zinc-blende GeSi / PBEsol (remark: doubtful) / ρ: 3.936 g cm⁻³ / avg. NN distance rNN: 2.399 Å / cell parameter a: 5.539 Å / average distance from the Ge site to its 4 nearest neighbors: 2.399 Å
VSi in F-43m / r2SCAN / atomic volume: 21.4 Å³ per atom
GaIn3SSe3 in P3m1, trigonal, -1.5% biaxial strain parallel to (0001) / B3LYP / computed energy band gap: 1.89 eV
SSeW, nanosheet / PBE / ionisation energy: 5.34 eV
beta′-NbRu, at 3 GPa / PBE / atomic volume: 15.9 Å³ per atom [experiment: NbRu (P4/mmm) at ambient pressure: volume 15.21 Å³/atom (diffraction)]
B1 NSc, +0.8% biaxial strain parallel to (001) / PET-MAD-S 1.6 (machine-learned potential) / atomic volume: 11.4 Å³ per atom [experiment: unstrained NSc (Fm-3m): volume 11.46 Å³/atom (diffraction)]
wurtzite InP in P6_3mc, hexagonal, under uniaxial strain of +1.6% in the [1-100] direction, other dimensions fixed / PBE / lowest optical phonon frequency at Γ (imaginary shown as negative): 47.26 cm^-1
BeBrI in Ima2, orthorhombic / r2SCAN+D3(BJ) / atomic volume: 31.0 Å³ per atom
AgAl4Cu in Cmmm, orthorhombic / PET-OMat-S (machine-learned potential) / atomic volume: 17.9 Å³ per atom
Hg5Se4Te in I-4m2, tetragonal, under uniaxial strain of -2% in the [001] direction / Stillinger-Weber (force field) / atomic volume: 29.1 Å³ per atom
WN2 in P-6m2, -1% uniaxial strain along [1-100] / HSE06 / computed energy band gap: 1.72 eV
MgO6Zn5 in Cm, monoclinic, under uniaxial strain of +2.4% in the [100] direction / PBE+D3 / me*: 0.19 m0